Al4Si in I4/m was studied in mBEEF, where its atomic volume equals 16 Å^3/atom. In the lab, CaSnO3 (R-3) shows a volume of 13.29 Å³/atom (diffraction). CaSnO3 in R-3 was studied in HSEsol+SOC, where its atomic volume equals 13 Å^3/atom. Within PBEsol, zinc-blende beryllium sulphide (+1% [110] uniaxial strain) is found to have an atomic volume of 14 Å^3/atom. Within HSE06+D3, BSH in P21/m is found to have an atomic volume of 14 Å^3/atom.